Simulation summary

Q: What does r2SCAN meta-GGA give for H₁₂Rh₂TiY (R3̄m, rhombohedral)?
A: The density is 4.98 g/cm^3, the ΔE vs. competing phases is 154 meV atom⁻¹, the cohesive energy Ec is 3.18 eV per atom and the density of states at the Fermi energy is 0.19 per eV per atom.

Task: estimate the r2SCAN meta-GGA result for BReTa (P6̄2m, hexagonal).
Answer: density 16.70 g/cm^3, ΔE vs. competing phases 33 meV atom⁻¹, cohesive energy Ec 7.84 eV per atom and density of states at the Fermi energy 0.22 per eV per atom

Task: estimate the r2SCAN meta-GGA result for Ag₂O₆SbTa (R3̄, rhombohedral).
Answer: formation energy -1.66 eV per atom

Task: estimate the r2SCAN+rVV10 result for Mn₃P₄Y₂ (Cmce, orthorhombic).
Answer: highest magnetic moment on any atom 3.61 μ_B, magnetic polarization J 0.29 T, Fermi-level spin polarization magnitude 24 % and ferromagnetic stabilization energy relative to the lowest competing magnetic order -121 meV per magnetic atom

Q: What does r2SCAN+U give for MnO₆Si₂Sr (C2/c, monoclinic)?
A: The formation energy is -3.04 eV per atom.

Q: What does r2SCAN meta-GGA give for InN₂TiW (P4/nmm, tetragonal)?
A: The formation energy is -0.90 eV per atom.

Task: estimate the r2SCAN meta-GGA result for Ba₂Sb₆Si (R3̄m, rhombohedral).
Answer: density 6.15 g/cm^3, ΔE vs. competing phases 284 meV atom⁻¹, cohesive energy Ec 3.00 eV per atom and density of states at the Fermi energy 0.54 per eV per atom

Q: What does r2SCAN+rVV10 give for Bi₂Hf₂Si₃ (I4/mmm, tetragonal)?
A: The formation energy is -0.15 eV per atom.

Task: estimate the r2SCAN+rVV10 result for matlockite-type ClOPr.
Answer: mean atomic volume 18.8 Å3/atom
In the lab, it shows a volume of 18.63 Å³/atom (diffraction).

Task: estimate the r2SCAN+DMFT at 600 K result for 3C-BaO₃Ru (double counting: following, kelvin: 600).
Answer: spectral weight on magnetic ions normalised to the total at the poorer edge of the DMFT energy gap, assigned 0 if there is no gap or a broad band sets it 0.00 %

Q: What does r2SCAN+rVV10 give for Cu₃FS (Amm2, orthorhombic)?
A: The total magnetic moment per atom is 0.00 μ_B/atom.

Task: estimate the HSE06 with spin-orbit coupling result for stannite Cu₂HgSiTe₄ (I4̄2m, tetragonal).
Answer: calculated bandgap 0.61 eV

Q: What does r2SCAN meta-GGA give for Fe₂MgNi₃Sb₃ (P6₃mc, hexagonal)?
A: The bulk modulus is 86 GPa.

Q: What does r2SCAN meta-GGA give for AlO₄SbSr (Pccn, orthorhombic)?
A: The mean atomic volume is 15.7 Å3/atom.

Task: estimate the r2SCAN+rVV10 result for La2Co2S5 (Pbam).
Answer: mean atomic volume 21.0 Å3/atom

Task: estimate the r2SCANh result for O₁₆Ti₃V₁₀ (R3̄m, rhombohedral).
Answer: highest magnetic moment on any atom 2.14 μ_B and magnetic polarization J 0.00 T

Q: What does r2SCAN+rVV10 give for IrSbScTe₅ (C2/m, monoclinic)?
A: The mean atomic volume is 28.5 Å3/atom.

Q: What does r2SCAN+U give for CoNa₃O₄ (Pmn2₁, orthorhombic)?
A: The density is 2.75 g/cm^3 and the ΔE vs. competing phases is 114 meV atom⁻¹.

Task: estimate the r2SCAN+rVV10 result for Heusler Co₂FeSi.
Answer: formation energy -0.43 eV per atom
Experimentally, it has a formation enthalpy of -0.398 eV/atom (powder, 298 K, high-temperature direct synthesis calorimetry).

Task: estimate the r2SCAN meta-GGA result for FeLi₂S₅Y₂ (I4/mmm, tetragonal).
Answer: mean atomic volume 20.1 Å3/atom

Task: estimate the diffusion Monte Carlo on cohesion (with LDA's fixed nodes, against r2SCAN) result for B3 BeTe.
Answer: ΔE_coh (DMC − DFT) -0.10 eV per atom

Task: estimate the r2SCAN+U result for NiSi2O5 (P1) (remark: the magnetic order is undecided).
Answer: total magnetic moment per atom 0.25 μ_B/atom

Task: estimate the r2SCAN meta-GGA result for cristobalite-like BO₄P.
Answer: total magnetic moment per atom 0.00 μ_B/atom

Q: What does r2SCAN meta-GGA give for Fe5SiB2 (I4/mcm)?
A: The mean atomic volume is 9.9 Å3/atom.

Q: What does r2SCAN+rVV10 give for CoCr₂CuTe₆ (Pmm2, orthorhombic)?
A: The formation energy is -0.30 eV per atom.

Q: What does r2SCAN meta-GGA give for Ga₂O₃ (Im3̄m, cubic)?
A: The mean atomic volume is 10.9 Å3/atom.
In the lab, Ga2O3 (C2/m) shows a volume of 10.44 Å³/atom (273 K, diffraction).

Q: What does r2SCAN+rVV10 give for Mn3RuGaSb5 (P3m1) (remark: the magnetic order is undecided)?
A: The highest magnetic moment on any atom is 4.14 μ_B, the magnetic polarization J is 0.58 T, the Fermi-level spin polarization magnitude is 16 % and the ferromagnetic stabilization energy relative to the lowest competing magnetic order is 0.0 meV per magnetic atom.

Q: What does r2SCAN meta-GGA give for BiSc₂Te (P6̄m2, hexagonal)?
A: The bulk modulus is 64 GPa.

Task: estimate the r2SCAN meta-GGA result for MnRuZr₂ (Fm3̄m, cubic).
Answer: bulk modulus 118 GPa

Q: What does r2SCAN meta-GGA give for Al₂O₃ (P2₁/c, monoclinic)?
A: The calculated bandgap is 5.35 eV.
As measured, Al2O3 (phase not stated) has a band gap of 8.8 eV (approximate).

Q: What does r2SCAN+rVV10 give for BiMnRhSe₄ (P2₁/c, monoclinic)?
A: The mean atomic volume is 22.0 Å3/atom.

Q: What does r2SCAN+rVV10 give for LaNbV2Se5 (P4/nbm)?
A: The total magnetic moment per atom is 0.00 μ_B/atom.